DFT results

Task: estimate the OFR2 result for intermetallic Ca₂HfIr₃ in P6₃/mmc, hexagonal.
Answer: DOS within ~0.4 eV of E_F 0.648 states/eV per atom

Task: estimate the HSE12s result for the (100) facet of LaRh₂Si₂N in I4/mmm, tetragonal (film thickness 6.0 Å).
Answer: DOS within ~0.2 eV of E_F 0.391 states/eV per atom

Task: estimate the MS0 result for the (010) facet of cesium magnesium indium arsenide CsMgInAs₂ in C2/m, monoclinic (film thickness 6.6 Å).
Answer: work function φ 3.68 eV

Task: estimate the HSE result for the (010) facet of palladium silver telluride Pd₃AgTe in P2₁/m, monoclinic (film thickness 4.7 Å) (remark: doubtful: it includes the strain energy of another functional's geometry).
Answer: surface energy 0.74 J m⁻²

Q: What does HSE give for Sn_Sb in LiCu₂SbSe₄ in I4̄2m, tetragonal (sublattice concentration 1/4)?
A: The substitution energy E_sub is -0.23 eV.

Task: estimate the rMS-RPBEl result for Si substituting for Sb in RhZnSb in F-43m (1 in 8).
Answer: DOS within ~0.4 eV of E_F 0.527 states/eV per atom

Task: estimate the r²SCAN result for the (001) facet of magnesium iridium oxide MgIr₂O₆ in P4₂/mnm, tetragonal (film thickness 4.6 Å).
Answer: surface energy 3.21 J m⁻²

Q: What does MACE-MPA-0 (machine-learned potential) give for the lanthanum scandium oxide LaScO₃ in R3̄, rhombohedral?
A: The mean atomic volume is 14.6 Å^3/atom.
In the lab, LaScO3 (Pnma) shows a volume of 13.31 Å³/atom (diffraction).